TiZrSi$_{2}$O$_{8}$ in Immm
functional: r2SCAN
remark: without LO-TO splitting
maximum zone-center phonon frequency (no LO-TO splitting): 884 cm^-1

Sc3Pt2Zn in P4/mmm
functional: PET-OMat-S (machine-learned potential)
volume: 18.3 Å³ per atom

SnCaBr$_{4}$ in C2/m
functional: LDA
remark: without LO-TO splitting
maximum zone-center phonon frequency (no LO-TO splitting): 225 cm^-1

V$_{3}$Zr$_{3}$C$_{2}$N$_{4}$ in P3m1
functional: MACE-MPA-0 (machine-learned potential)
remark: without LO-TO splitting
maximum zone-center phonon frequency (no LO-TO splitting): 528 cm^-1

PtRhSc2 in P4/mmm, No. 123
functional: HSE06
lowest zone-center optical phonon frequency (negative if imaginary): 96.02 cm^-1

In2AlPSb2 in Cm
functional: PET-OMat-S (machine-learned potential)
lowest zone-center optical phonon frequency (negative if imaginary): 50.55 cm^-1

B$_{5}$N$_{3}$PAs in Imm2
functional: PET-OMAD-S (machine-learned potential)
remark: without LO-TO splitting
maximum zone-center phonon frequency (no LO-TO splitting): 1007 cm^-1

3R-WSe$_{2}$
functional: rev-vdW-DF2
unit-cell parameter a: 3.301 Å
c: 19.65 Å
density ρ: 9.181 g/cc
mean nearest-neighbor separation: 2.538 Å
min. Se–1NN distance: 2.538 Å
maximum distance from Se to its first-shell neighbors: 2.539 Å
lab value: WSe2 (hexagonal, P63/mmc): density 9 g/cm³

BiIn$_{4}$CaSb in Cm
functional: r2SCAN
remark: doubtful: it relaxed to a cell whose proportions differ from the given one's by over 8%
longitudinal wave velocity of the polycrystalline aggregate: 2.647 km/s
transverse wave speed c$_{T}$ in a polycrystalline solid: 1.196 km/s
Debye temperature Θ$_{D}$ from the average sound velocity: 132.2 K

fluorite CeO$_{2}$, [001]–[110] shear strain: +1.5%
functional: PBEsol+D4
remark: without LO-TO splitting
maximum zone-center phonon frequency (no LO-TO splitting): 441 cm^-1
lab value: unstrained CeO2 (fluorite, Fm-3m): highest zone-centre phonon 465 cm⁻¹

CdMgO$_{2}$ in I$\bar{4}$2d
functional: PBEsol
Debye temperature Θ$_{D}$ from the average sound velocity: 342.8 K

ZrSSe in P3m1
functional: PET-OMat-S+D3(BJ) (machine-learned potential)
volume: 23.2 Å³ per atom

Mg$_{2}$Si in Fm$\bar{3}$m, +2% (111) biaxial strain
functional: LAK
volume: 21.7 Å³ per atom
lab value: unstrained Mg2Si (Fm-3m): volume 21.34 Å³/atom (diffraction)

AlB$_{3}$N$_{3}$As in R3m
functional: LDA
theoretical band gap E$_{g}$: 0.00 eV

GaZnTi$_{2}$ in I4/mmm, constrained to the Ti$_{2}$ZnSn lattice
functional: r2SCAN
room-temperature resistivity: 31.7 uOhm cm

Au$_{3}$FrS$_{2}$ in P$\bar{3}$m1
functional: PBEsol
static dielectric constant κ: 8.7